Calculated properties

Calculations on A15 Mo₃Al with r2SCAN meta-GGA yield a formation energy of -0.26 eV per atom.
With r2SCAN+rVV10, we obtain for Ti₂GeC MAX phase a formation energy of -0.92 eV per atom.
In the lab, AgNbO3 (Pbcm) shows a band gap of 2.8 eV (polycrystal, UV-vis absorption). With DFT (PBE), we obtain for orthorhombic perovskite AgNbO₃ [Pbcm, orthorhombic] a calculated band gap of 1.92 eV.
In experiments on FeGe (P213), a = 4.7 Å (B20). Calculations on B20 FeGe with AM05 yield a lattice constant a of 4.587 Å.
In experiments on Dy4GaSbS9 (Aea2), the band gap is 2.58 eV (orthorhombic). Calculations on Dy4GaSbS9 [Aea2] (on the r2SCAN structure) with LC-ωPBE (remark: 4f levels left out) yield a calculated least direct gap of 7.97 eV.
Calculations on Ba2BiInSe5 [Cmc21] with HSEsol yield a formation energy of -1.39 eV per atom.
With MS2, we obtain for chalcopyrite MnGeP₂ a formation energy of -0.16 eV per atom.
With r2SCAN+rVV10, we obtain for L12-ordered Mn₃Ir a cohesive energy of 4.86 eV per atom.
With r2SCAN+rVV10, we obtain for Tl2Cu2SnS4 [Ibam] a cohesive energy of 3.61 eV per atom.
With BEEF-vdW, we obtain for tetragonal La₅Si₃ [I4/mcm, tetragonal] a magnetic moment of 0.00 μB per atom.
Calculations on orthorhombic Li₂SiO₃ [Cmc2₁, orthorhombic] with DFT-LDA yield a calculated least direct gap of 5.75 eV.
Experiment gives KInSe2 (C2/c) an optical gap of 2.71 eV (at an unstated temperature, from a Tauc plot of absorption, on a film). With G0W0 from r2SCAN, plus r2SCAN's shift by spin-orbit coupling, we obtain for monoclinic KInSe₂ [C2/c, monoclinic] (r2SCAN+rVV10 optimized structure) a calculated least direct gap of 3.04 eV.
When KClO3 (P21/m) is measured, a = 4.657, b = 5.591, c = 7.099 Å (single crystal, single-crystal X-ray diffraction, on the paper's own axes). With MS2, we obtain for monoclinic KClO₃ [P2₁/m, monoclinic] a lattice constant a of 4.671 Å, a lattice constant b of 5.598 Å, a lattice constant c of 7.084 Å and a cell angle β of 109.11 degrees.
When Ca2ZnSi2O7 (P-421m) is measured, the volume is 12.80 Å³/atom (diffraction). With PBE0, we obtain for melilite-type Ca₂ZnSi₂O₇ a volume of 12.8 Å³ per atom.
Calculations on CdCl2-type MnCl₂ with PBE0 yield a spin moment of Mn of 4.51 μB.
In the lab, AgBiP2S6 (P-1) shows a band gap of 1.7 eV (powder, 295 K, diffuse reflectance). Calculations on triclinic AgBiP₂S₆ [P-1, triclinic] (r2SCAN+rVV10 optimized structure) with CAM-B3LYP yield a calculated band gap of 4.54 eV.